wurtzite CuCl (P63mc)
functional: PET-OMat-S (machine-learned potential)
Hill shear modulus: 10.73 GPa
E_VRH: 30.06 GPa
elastic stiffness c11: 61.74 GPa
elastic stiffness c12: 42.07 GPa
elastic stiffness c13: 43.28 GPa
elastic stiffness c33: 78.27 GPa
lab value: CuCl (F-43m): shear modulus 8.9 GPa, Young's modulus 24.8 GPa

Li1 Te4 Ti2 (Fd-3m, no. 227)
functional: MACE-MPA-0 (machine-learned potential)
Hill shear modulus: 11.93 GPa
E_VRH: 32.69 GPa
elastic stiffness c11: 53.34 GPa
elastic stiffness c12: 36.20 GPa
elastic stiffness c44: 14.89 GPa

Be4CdS5 (I-4m2)
functional: SevenNet-0 (machine-learned potential)
Hill shear modulus: 31.61 GPa
E_VRH: 83.80 GPa
elastic stiffness c11: 139.3 GPa
elastic stiffness c12: 36.21 GPa
elastic stiffness c13: 62.38 GPa
elastic stiffness c33: 119.8 GPa

tetragonal indium monotelluride
functional: GGA-PBEsol
Hill shear modulus: 16.88 GPa
E_VRH: 41.65 GPa
elastic stiffness c11: 40.26 GPa
elastic stiffness c12: 11.45 GPa
elastic stiffness c13: 19.34 GPa
elastic stiffness c33: 63.50 GPa

Bi1 Co2 P1 (P-6m2, no. 187)
functional: PET-OMat-S (machine-learned potential)
Hill shear modulus: 13.08 GPa
E_VRH: 37.69 GPa
elastic stiffness c11: 167.4 GPa
elastic stiffness c12: 101.1 GPa
elastic stiffness c13: 88.62 GPa
elastic stiffness c33: 107.4 GPa

Co3 Ge1 Ru1 Si3 (R3, no. 146)
functional: PET-OMat-S (machine-learned potential)
Hill shear modulus: 93.74 GPa
E_VRH: 242.6 GPa
elastic stiffness c11: 316.2 GPa
elastic stiffness c12: 129.8 GPa
elastic stiffness c13: 132.8 GPa
elastic stiffness c33: 344.8 GPa

As3 Bi1 Ga1 In3 (Amm2, no. 38)
functional: MACE-MPA-0 (machine-learned potential)
Hill shear modulus: 14.53 GPa
E_VRH: 39.06 GPa
Poisson's ratio ν_H in the Hill approximation: 0.344
longitudinal wave velocity of the polycrystalline aggregate: 3.276 km/s
aggregate shear-wave velocity V_S: 1.597 km/s
θ_D from the mean sound velocity: 170.3 K

Pb1 Si1 Sn2 (R3m, no. 160)
functional: PET-OMAD-S (machine-learned potential)
Hill shear modulus: 18.63 GPa
E_VRH: 48.66 GPa
elastic stiffness c11: 68.90 GPa
elastic stiffness c12: 28.61 GPa
elastic stiffness c13: 26.28 GPa
elastic stiffness c33: 76.36 GPa

Co1 Fe1 Ni1 (Amm2, no. 38)
functional: MACE-MPA-0 (machine-learned potential)
Hill shear modulus: 71.86 GPa
E_VRH: 189.9 GPa
Poisson's ratio ν_H in the Hill approximation: 0.321
longitudinal wave velocity of the polycrystalline aggregate: 5.684 km/s
aggregate shear-wave velocity V_S: 2.918 km/s
θ_D from the mean sound velocity: 432.6 K
lab value: Co1 Fe1 Ni1 (alloy, Fm-3m): shear modulus 65 GPa (isotropic average from single-crystal sound velocities); Co1 Fe1 Ni1 (Fm-3m): Young's modulus 162 GPa (polycrystal), Poisson's ratio 0.35 (polycrystal)

Hf1 N3 Nb1 Zr1 (P3m1, no. 156)
functional: PET-MAD-S 1.6 (machine-learned potential)
Hill shear modulus: 113.1 GPa
E_VRH: 290.0 GPa
elastic stiffness c11: 363.1 GPa
elastic stiffness c12: 131.6 GPa
elastic stiffness c13: 169.6 GPa
elastic stiffness c33: 325.8 GPa

cubic GeTiO3
functional: MACE-MPA-0 (machine-learned potential)
Hill shear modulus: 59.92 GPa
E_VRH: 159.5 GPa
elastic stiffness c11: 271.9 GPa
elastic stiffness c12: 99.65 GPa
elastic stiffness c44: 46.83 GPa
Poisson's ratio ν_H in the Hill approximation: 0.331

wurtzite zinc telluride
functional: GGA-PBEsol
Hill shear modulus: 23.69 GPa
E_VRH: 61.41 GPa
elastic stiffness c11: 84.51 GPa
elastic stiffness c12: 37.48 GPa
elastic stiffness c13: 27.23 GPa
lab value: ZnTe (F-43m): shear modulus 23.4 GPa, Young's modulus 61.1 GPa

Hf1 O9 Pb3 Ti2 (Cmm2, no. 35)
functional: SevenNet-0 (machine-learned potential)
Hill shear modulus: 38.97 GPa
E_VRH: 99.33 GPa
Poisson's ratio ν_H in the Hill approximation: 0.274
longitudinal wave velocity of the polycrystalline aggregate: 3.875 km/s
aggregate shear-wave velocity V_S: 2.161 km/s
θ_D from the mean sound velocity: 298.7 K

Sb2 Si1 Zn1 (P3m1, no. 156)
functional: PET-OMAD-S (machine-learned potential)
Hill shear modulus: 19.41 GPa
E_VRH: 51.81 GPa
elastic stiffness c11: 78.11 GPa
elastic stiffness c12: 53.07 GPa
elastic stiffness c13: 26.63 GPa
elastic stiffness c33: 101.1 GPa

B2 ruthenium aluminide
functional: MACE-MPA-0 (machine-learned potential)
Hill shear modulus: 120.6 GPa
E_VRH: 298.6 GPa
elastic stiffness c11: 354.8 GPa
elastic stiffness c12: 107.8 GPa
elastic stiffness c44: 118.7 GPa
lab value: shear modulus 106 GPa (polycrystal, experimental column of Table 8), Young's modulus 271 GPa (polycrystal, experimental column of Table 8)

wurtzite aluminum antimonide
functional: MACE-MPA-0 (machine-learned potential)
Hill shear modulus: 24.27 GPa
E_VRH: 62.92 GPa
elastic stiffness c11: 85.85 GPa
elastic stiffness c12: 39.19 GPa
elastic stiffness c13: 30.78 GPa
elastic stiffness c33: 90.80 GPa
lab value: AlSb (F-43m): shear modulus 31.9 GPa, Young's modulus 83 GPa (polycrystal, 298 K)

cubic perovskite lead hafnate
functional: optB88-vdW
Hill shear modulus: 94.03 GPa
E_VRH: 238.5 GPa
elastic stiffness c11: 324.6 GPa
elastic stiffness c12: 95.09 GPa
elastic stiffness c44: 82.27 GPa

Ag1 Ni1 (R-3m, no. 166)
functional: EAM (force field)
Hill shear modulus: 37.02 GPa
E_VRH: 101.2 GPa
elastic stiffness c11: 189.7 GPa
elastic stiffness c12: 100.7 GPa
elastic stiffness c13: 90.67 GPa
elastic stiffness c33: 200.2 GPa

ordered In0.5Ga0.5Se (R3m, no. 160)
functional: SevenNet-0+D3(BJ) (machine-learned potential)
Hill shear modulus: 13.99 GPa
E_VRH: 36.45 GPa
elastic stiffness c11: 69.31 GPa
elastic stiffness c12: 29.24 GPa
elastic stiffness c13: 12.33 GPa
elastic stiffness c33: 44.27 GPa

ordered Mg0.5Zn0.5O (R-3m, no. 166)
functional: rigid-ion Morse (force field)
Hill shear modulus: 106.7 GPa
E_VRH: 267.1 GPa
E − E(P-4m2): -117.0 meV per atom
Poisson's ratio ν_H in the Hill approximation: 0.251
longitudinal wave velocity of the polycrystalline aggregate: 7.684 km/s
aggregate shear-wave velocity V_S: 4.429 km/s

greenockite (cadmium sulfide)
functional: GGA-PBE
Hill shear modulus: 17.13 GPa
E_VRH: 46.47 GPa
elastic stiffness c11: 78.09 GPa
elastic stiffness c12: 44.90 GPa
elastic stiffness c13: 37.95 GPa
lab value: shear modulus 15 GPa (hexagonal, 293 K, polycrystal average from single-crystal data), Young's modulus 45 GPa, C11 84.31 GPa (hexagonal, single crystal, 298 K), C12 54.6 GPa (hexagonal, single crystal, 298 K), C13 51 GPa

GaAs (gallium arsenide) (P63mc, no. 186), fixed InAs cell
functional: PBEsol+D3(BJ)
remark: doubtful
Hill shear modulus: 30.93 GPa
E_VRH: 66.06 GPa
elastic stiffness c11: 68.96 GPa
elastic stiffness c12: 8.49 GPa
elastic stiffness c13: -1.39 GPa
elastic stiffness c33: 79.94 GPa
lab value: unstrained GaAs (F-43m): shear modulus 46.6 GPa, Young's modulus 119 GPa (single crystal)

Cs1 Ge1 H6 K1 O6 (R3, no. 146)
functional: SevenNet-0 (machine-learned potential)
Hill shear modulus: 6.11 GPa
E_VRH: 16.90 GPa
elastic stiffness c11: 34.89 GPa
elastic stiffness c12: 18.15 GPa
elastic stiffness c13: 21.95 GPa
elastic stiffness c33: 25.60 GPa

sulvanite Cu3NbS4 (P-43m)
functional: GGA-PBEsol
Hill shear modulus: 28.13 GPa
E_VRH: 70.04 GPa
elastic stiffness c11: 107.7 GPa
elastic stiffness c12: 14.79 GPa
elastic stiffness c44: 19.86 GPa

Al1 As2 In2 N1 (Imm2, no. 44)
functional: PET-MAD-S 1.6 (machine-learned potential)
Hill shear modulus: 35.94 GPa
E_VRH: 94.01 GPa

Mn (manganese) (Im-3m, no. 229)
functional: MACE-MPA-0 (machine-learned potential)
Hill shear modulus: 77.24 GPa
E_VRH: 189.3 GPa
elastic stiffness c11: 161.4 GPa
elastic stiffness c12: 91.67 GPa
elastic stiffness c44: 130.5 GPa
lab value: Mn (α, I-43m): Young's modulus 198 GPa; Mn (α, complex cubic, I-43m): shear modulus 77.6 GPa

Mg2Lu (P63/mmc)
functional: MACE-MPA-0 (machine-learned potential)
Hill shear modulus: 11.93 GPa
E_VRH: 32.78 GPa
elastic stiffness c11: 61.15 GPa
elastic stiffness c12: 49.77 GPa
elastic stiffness c13: 27.67 GPa
elastic stiffness c33: 62.74 GPa

Ti2Ta2NbIr5 (P4/mmm)
functional: SevenNet-0 (machine-learned potential)
Hill shear modulus: 41.59 GPa
E_VRH: 118.3 GPa
elastic stiffness c11: 283.2 GPa
elastic stiffness c12: 225.8 GPa
elastic stiffness c13: 235.5 GPa
elastic stiffness c33: 344.9 GPa

Al2 Fe1 (I4/mmm, no. 139), fixed RuAl2 cell
functional: MACE-MPA-0 (machine-learned potential)
Hill shear modulus: 57.57 GPa
E_VRH: 133.0 GPa
elastic stiffness c11: 93.15 GPa
elastic stiffness c12: 38.92 GPa
elastic stiffness c13: 48.76 GPa
elastic stiffness c33: 131.4 GPa

AlMoCo4 (F-43m)
functional: EAM (force field)
Hill shear modulus: 59.40 GPa
E_VRH: 156.5 GPa
elastic stiffness c11: 203.4 GPa
elastic stiffness c12: 112.2 GPa
elastic stiffness c44: 70.88 GPa

Al1 Cu1 Ni1 Ti1 (P4mm, no. 99)
functional: EAM (force field)
remark: doubtful: it relaxed to a cell whose proportions differ from the given one's by over 8%
Hill shear modulus: 32.16 GPa
E_VRH: 85.40 GPa
elastic stiffness c11: 140.4 GPa
elastic stiffness c12: 52.60 GPa
elastic stiffness c13: 76.35 GPa
elastic stiffness c33: 80.16 GPa

Ge2 O4 S2 Ti1 (P1, no. 1)
functional: SevenNet-l3i5 (machine-learned potential)
Hill shear modulus: 16.70 GPa
E_VRH: 41.00 GPa
Poisson's ratio ν_H in the Hill approximation: 0.228
longitudinal wave velocity of the polycrystalline aggregate: 3.864 km/s
aggregate shear-wave velocity V_S: 2.294 km/s
θ_D from the mean sound velocity: 285.0 K